- (111)-oriented Bi1 Nb6 Sn1 surface [Pm-3]: GGA-PBEsol surface energy 2.09 J/m^2
- Lu2 Pb1 Pd2 [P4/mbm]: r²SCAN formation enthalpy -0.86 eV per atom
- Bi4 Si1 Te5 [I4/m]: r²SCAN solar-weighted absorptance of a planar surface 15 %, −ε1/ε2 at 633 nm 1.30, reflectance at 633 nm 78 %, visible light transmission (VLT) at 10 nm film thickness 23 %, difference in reflectivity between polarization directions at a wavelength of 633 nm 5 points
- Cs2 F5 O1 V1 [Cm]: r²SCAN volume 18.2 Å³ per atom
- Ge1 Mg1 N2 [Pmc2_1]: r2SCAN+rVV10 volume 11.6 Å³ per atom
- Cs1 F4 Lu1 [P4/nmm]: r²SCAN total magnetic moment per atom 0.00 μB per atom
- C1 N1 Y1 Zr1 [P4/mmm]: r²SCAN formation enthalpy -1.38 eV per atom
- Mg1 Os2 Zr1 [Fm-3m]: r2SCAN+rVV10 total magnetic moment per atom 0.00 μB per atom
- Be3 Cu2 Pt1 [R-3m]: r²SCAN ρ_calc 8.96 g/cm3, E_coh 4.39 eV per atom, total DOS at the Fermi energy 0.292 per eV per atom
- Nb2 O9 Sr3 Zn1 [P-3m1]: HSE computed minimum direct band gap 4.62 eV
- Cl2 Cs1 F2 K1 [I4mm]: r2SCAN, of the electrons alone, at long wavelengths index of refraction (n) 1.582, refractive index anisotropy (Δn) 0.355
- Cl6 Cs2 Ge1 Zn1 [R3m]: r2SCAN+rVV10 total magnetic moment per atom 0.00 μB per atom
- Co1 Ga8 Lu2 [P4/mmm]: r²SCAN computed electronic band gap 0.00 eV; vs measured: band gap 0 eV (a metal, no gap)
- Cd1 S1 [P3m1]: HSE06+D3 decomposition energy ΔEd (compound minus competing phases) 62 meV/atom
- As1 Ca1 I1 Mg1 [P-3m1], temperature: 300, carriers: holes, doping: 19: r²SCAN hole mobility μh at 300 K along the second-highest-mobility axis (AMSET) 20 cm²/Vs, ratio of POP to total scattering rate for holes in the pristine crystal at T = 300 K 93 %, AMSET carrier mobility at a p-type doping level of 10¹⁹ cm⁻³ and T = 300 K 25 cm²/Vs, electrical conductivity σ computed with AMSET for 10¹⁹ cm⁻³ hole doping at 300 K 40 S/cm, hole deformation potential Ξh 2.0 eV, electronic dielectric constant supplied to AMSET 5.3
- N2 Ta1 Zr1 [P6_3/mmc]: r²SCAN formation enthalpy -1.50 eV per atom